First-principles data

ZnHgSSe (P3m1) (-1.5% biaxial strain in the (10-10) plane) was studied in r2SCAN, where its average volume per atom equals 24.0 Å³/atom.
CH7N7O4 (No. 7) (at 3 GPa) was studied in LDA, where its average volume per atom equals 7.5 Å³/atom. When CH7N7O4 (Pc) at ambient pressure is measured, the volume is 9.59 Å³/atom (293 K, diffraction).
Within r2SCAN, ordered Ge0.9Sn0.1 (No. 82) (+1.6% biaxial strain in the (001) plane) is found to have an average volume per atom of 24.4 Å³/atom.
Zr2FeIr (No. 123) (spins parallel) was studied in SCAN+rVV10 (remark: doubtful), where its average volume per atom equals 16.9 Å³/atom.